First-principles data

tetragonal Cu7Ru (P4/mmm, tetragonal)
functional: DFT (r2SCAN)
volume: 11.8 Å³/atom

orthorhombic Cu5Ti (Cmmm, orthorhombic)
functional: SevenNet-l3i5 (machine-learned potential)
formation energy: -0.02 eV/atom

LaCu4Zn2 (I4/mmm)
functional: DFT (LDA)
density of states within about 0.2 eV of the Fermi level: 0.396 states/eV per atom

tetragonal diniobium carbide (P4_2/mnm, tetragonal)
functional: MVS
density of states within about 0.2 eV of the Fermi level: 0.495 states/eV per atom

Ca2GeSi (Amm2)
functional: optB88-vdW
volume: 24.1 Å³/atom

tetragonal Sn2Pt (I4/mcm, tetragonal)
functional: DFT (LDA)
density of states within about 0.2 eV of the Fermi level: 0.506 states/eV per atom

hexagonal ZrSe (P6_3/mmc, hexagonal)
functional: hybrid DFT (HSE06)
remark: doubtful: it includes the strain energy of another functional's geometry
formation energy: -1.46 eV/atom

calcium oxide, [110]–[001] shear strain: +5.4%
functional: PBEsol+D3(BJ)
remark: without LO-TO splitting
highest zone-center phonon: 295 cm-1
observed: unstrained CaO (Fm-3m): highest zone-centre phonon = 311 cm⁻¹